DFT results

compound	space group	case	theory	result	lab value
geikielite (magnesium metatitanate)	R-3	uniaxial strain ε = -1.5% along [0001]	r2SCAN	volume 10.1 Å³/atom	unstrained MgTiO3 (R-3): volume = 10.25 Å³/atom (diffraction)
tetragonal C1 Ge3 Ta8	P422	-	HSE06	bulk modulus 229 GPa	-
tetragonal As1 Cu2 Ga1 Se4	I-42m	-	r2SCAN	lowest optical phonon at the zone centre (negative if imaginary) 46.69 cm⁻¹	-
rhombohedral Al1 Ce1 La1 O6 Ti1	R3	-	LDA	density of states within about 0.4 eV of the Fermi level 0.974 states/eV per atom; spin polarisation near the Fermi level 75.17 %; largest spin moment on one atom 1.068 μB	-